Calculated properties

When Br3 In1 (C2/m) is measured, the volume is 30.33 Å³/atom (diffraction).
Task: estimate the PBE0 result for monoclinic Br3 In1 (No. 12).
Answer: volume 36.6 Å³/atom